Computed values

When intermetallic Ni2CuIn (space group I4/mmm, tetragonal) is calculated with DFT-PBEsol, the Debye temperature ΘD from the average sound velocity is 358.5 K.
We ran DFT-r2SCAN on intermetallic Ru2Pt3 (space group R-3m, rhombohedral) ((0001) biaxial strain, ε = +2.4%) and found that its volume per atom is 15.0 Å³/atom.
When chalcopyrite AgGaSe2 (space group I-42d, tetragonal) (pressure: 6 GPa) is calculated with TASK, the computed smallest valence-to-conduction band gap at the same k-point is 1.785 eV. Experiment gives AgGaSe2 (chalcopyrite, I-42d) at ambient pressure a band gap of 1.83 eV (300 K).
We ran r²SCAN+SOC on WV5N3 (space group P3m1) and found that its computed bandgap energy is 0.00 eV.
We ran DFT-r2SCAN on AlAs (aluminum arsenide) (space group Pa-3, cubic) and found that its computed smallest valence-to-conduction band gap at the same k-point is 0.797 eV. Experiment gives AlAs (F-43m) a smallest direct gap of 3.13 eV.
When LuMgTi4Co6 (space group I4/mmm) is calculated with DFT-r2SCAN (remark: doubtful), the net spin moment is 0.26 μB per atom.
We ran DFT-HSE06 on Ba4Se2BrCl3 (space group Cm, monoclinic) (same cell size and shape as Sr4Se2BrCl3) and found that its computed bandgap energy is 3.87 eV.
When Ga2Al3O8 (gallium aluminum oxide) (space group C2/m, monoclinic) ((010) biaxial strain, ε = -2%) is calculated with DFT-PBEsol, the volume per atom is 9.5 Å³/atom.
When Mg2ScWO6 (space group R3) is calculated with DFT-PBEsol, the ΔEf is -2.70 eV atom⁻¹.
We ran PET-OMat-S (machine-learned potential) on ilmenite-type NiTiO3 (under uniaxial strain of +4.5% in the [1-100] direction) (remark: not the ground state; without LO-TO splitting) and found that its ω_max(Γ) is 673 cm-1. As measured, unstrained NiTiO3 (R-3) has a highest zone-centre phonon of 705 cm⁻¹ (powder, Raman spectroscopy).
When TiMoCu (space group P4/nmm) (+1.5% biaxial strain in the (100) plane, other dimensions held) is calculated with DFT-HSE06, the computed bandgap energy is 0.00 eV.
We ran DD-r²SCANH on LaPbSbO6 (space group P312) and found that its computed bandgap energy is 4.70 eV.
When LaAgSi2 (lanthanum silver silicide) (space group Cmcm, orthorhombic) is calculated with SevenNet-0 (machine-learned potential), the ΔEf is -0.58 eV atom⁻¹.
We ran AFQMC on NaClF2 (space group C2/m, monoclinic) and found that its cohesion energy is 2.750 eV atom⁻¹.
We ran MACE-MPA-0 (machine-learned potential) on K2AgOBr (space group P4/mmm, tetragonal) (remark: without LO-TO splitting) and found that its ω_max(Γ) is 524 cm-1.
We ran DFT-HSE06 on Cs2VI3F (space group Immm, orthorhombic) and found that its computed bandgap energy is 2.90 eV.
When SnGe12Si3 (space group P3m1, trigonal) ((0001) biaxial strain, ε = -3%) is calculated with HISS, the computed smallest valence-to-conduction band gap at the same k-point is 0.930 eV, the strain energy is 28.04 meV atom⁻¹ and the average in-plane normal stress (+ tensile, − compressive) is -7.139 GPa.
We ran DFT-r2SCAN on intermetallic Cu4ZnAl (space group C2/m, monoclinic) ((100) biaxial strain, ε = -0.75%) (remark: doubtful: it relaxed to a cell whose proportions differ from the given one's by over 8%) and found that its lowest ω_opt(Γ) (< 0 if imaginary) is 108.4 cm-1.
When LaZnSi (lanthanum zinc silicide) (space group P63/mmc, hexagonal) is calculated with DFT-HSE06 (remark: without LO-TO splitting), the ω_max(Γ) is 327 cm-1.
When Sn2HfGeN4 (space group Cm) (+3% uniaxial strain along [010], other dimensions held) is calculated with DFT-r2SCAN (remark: without LO-TO splitting), the ω_max(Γ) is 757 cm-1.
We ran PET-OMAD-S (machine-learned potential) on TiIn3N4 (space group Pm) (remark: without LO-TO splitting) and found that its ω_max(Γ) is 596 cm-1.
We ran DFT-r2SCAN on Zn2Si (zinc silicide) (space group P-3m1, trigonal) (same cell size and shape as Zn2Ga) and found that its computed bandgap energy is 0.00 eV.
We ran PET-OMAD-S (machine-learned potential) on ZrGeO4 (space group I41/a) and found that its volume per atom is 10.4 Å³/atom. In experiments on it, the volume is 10.41 Å³/atom (diffraction).
We ran HISS on CdPbP2 (cadmium lead phosphide) (space group I-42d, tetragonal) (same cell size and shape as CdGeP2) and found that its computed smallest valence-to-conduction band gap at the same k-point is 1.068 eV.
We ran r²SCAN+rVV10 on MgCdZn2O4 (magnesium cadmium zinc oxide) (space group R3m, rhombohedral) and found that its me* is 0.21 m₀.
When Ga3AlN4 (space group I-42m) (+1.2% biaxial strain in the (001) plane) is calculated with DD-RSH-CAM, the computed smallest valence-to-conduction band gap at the same k-point is 3.945 eV. In experiments on Ga3AlN4 (alloy, P63mc), the band gap is 3.95 eV (film, 106 nm, 300 K, spectroscopic ellipsometry).
We ran EAM (force field) on intermetallic TaNi5 (space group P-62m, hexagonal) (under uniaxial strain of -1.5% in the [0001] direction) and found that its lowest ω_opt(Γ) (< 0 if imaginary) is 137.4 cm-1.
We ran DFT-HSE06 on KLi2Sb (potassium lithium antimonide) (space group R-3m, rhombohedral) and found that its calculated density is 2.604 g/cm^3, its mean nearest-neighbour distance is 2.890 Å, its unit-cell parameter a is 4.738 Å, its lattice parameter c is 17.20 Å and its mean K-site bond distance (CN = 2) is 3.267 Å.
We ran DFT-r2SCAN on Rb2NbSeBr5 (space group I4mm, tetragonal) and found that its volume per atom is 33.3 Å³/atom.
We ran DFT-PBEsol on intermetallic CaBi2 (space group Cmcm, orthorhombic) and found that its lowest ω_opt(Γ) (< 0 if imaginary) is 30.61 cm-1.
When intermetallic NbRuCu4 (space group F-43m, cubic) is calculated with DFT-HSE06, the ΔEf is 0.04 eV atom⁻¹.
When HfCoNiSi3 (hafnium cobalt nickel silicide) (space group R3m, rhombohedral) is calculated with PET-OMAD-S (machine-learned potential), the lowest ω_opt(Γ) (< 0 if imaginary) is 111.8 cm-1.